RbMo6Se7 (R-3): calculated and measured properties

Volume: calculated: r²SCAN 24.02 Å³/atom | experiment: 23.13 Å³/atom (diffraction)